DFT results

[DFT (PBEsol)] LiCuS2 (Pnnm, No. 58): average volume per atom = 16 Å³/atom
[PET-OMat-S+D3(BJ) (machine-learned potential)] ScTaCl8 (P2, No. 3): average volume per atom = 26 Å³/atom
[DFT (PBEsol)] CsAgO (I4/mmm, No. 139): average volume per atom = 26 Å³/atom [lab value: volume = 26.96 Å³/atom (diffraction)]
[DFT-LDA] Sr2AlNbO6 (strontium aluminum niobate) (P4/mmm, No. 123): average volume per atom = 12 Å³/atom
[DFT (PBE)] V7Os6C8 (P6/m): average volume per atom = 10 Å³/atom
[DFT (PBE)] Ni3Cu5 (P2/m, No. 10): average volume per atom = 11 Å³/atom
[SevenNet-0 (machine-learned potential)] Sc2Ni2Sn (P4/mbm, No. 127): average volume per atom = 17 Å³/atom [lab value: volume = 17.00 Å³/atom (diffraction)]
[r2SCAN meta-GGA] HfZrSi3 (Cc), -2.4% biaxial strain in the (001) plane: average volume per atom = 16 Å³/atom
[DFT-LDA] In2GaP3 (Cm), -0.5% biaxial strain in the (001) plane: average volume per atom = 23 Å³/atom
[DFT-LDA] SnGeSe4 (P2/m, No. 10), uniaxial strain ε = +2% along [001]: average volume per atom = 23 Å³/atom
[GFN1-xTB (tight binding)] beta-copper mercury iodide (I-42m, No. 121), -1.2% (100) biaxial strain: average volume per atom = 33 Å³/atom [lab value: unstrained Cu2HgI4 (I-42m): volume = 32.45 Å³/atom (diffraction)]
[rigid-ion Morse (force field)] cuprite copper(I) oxide, uniaxial strain ε = +1.5% along [111]: average volume per atom = 13 Å³/atom [lab value: unstrained Cu2O (Pn-3m): volume = 12.97 Å³/atom (diffraction)]
[PET-OMat-S (machine-learned potential)] Mn3Ga (Pm-3n, No. 223), uniaxial strain ε = +0.5% along [111]: average volume per atom = 12 Å³/atom
[PET-OMat-S (machine-learned potential)] rock-salt NaCl (Fm-3m, No. 225), P = 1 GPa: average volume per atom = 22 Å³/atom [lab value: NaCl (Fm-3m) at ambient pressure: volume = 22.19 Å³/atom (diffraction)]
[DFT (PBEsol)] Cu2GaAlSe4 (I-4, No. 82): average volume per atom = 21 Å³/atom
[r2SCAN meta-GGA] Nb2MoO6 (P42/mnm, No. 136), uniaxial strain ε = -2.25% along [001]: average volume per atom = 11 Å³/atom